First-principles data

1. ScPtCu2 (P4/mmm), at 10 GPa: PBEsol (remark: without LO-TO splitting) highest-frequency Γ mode without LO–TO splitting 280 1/cm
2. rutile SnO2 (P42/mnm), +0.8% uniaxial strain along [110]: HSE06 (remark: without LO-TO splitting) highest-frequency Γ mode without LO–TO splitting 769 1/cm; vs lab value: unstrained SnO2 (rutile, P42/mnm): highest zone-centre phonon = 779.5 cm⁻¹ (powder, 80 K, Raman spectroscopy)
3. tetragonal Ga3BAs4 (P-4m2, no. 115), in the unit cell of Ga3BP4: HSE06 (remark: without LO-TO splitting) highest-frequency Γ mode without LO–TO splitting 657 1/cm
4. rhombohedral CaAu4Sb2 (R-3m, no. 166): r2SCAN (remark: without LO-TO splitting) highest-frequency Γ mode without LO–TO splitting 158 1/cm